DFT results

compound; symmetry; system; functional; cell volume per atom [Å³/atom]; experiment
PbSb2O6-type SrSb₂O₆; P3̄1m, trigonal; -; PET-OMAD-S (machine-learned potential); 14.6; volume = 14.35 Å³/atom (294 K, diffraction)
Ti₃NbNi₂Al₆; P2/m, monoclinic; -; PET-OMat-S (machine-learned potential); 15.0; -
MoVS₄; P6̄m2, hexagonal; +0.5% biaxial strain in the (0001) plane; PBE+D3(BJ); 17.0; -
Al4N3P; Amm2; -; PET-OMat-S (machine-learned potential); 12.9; -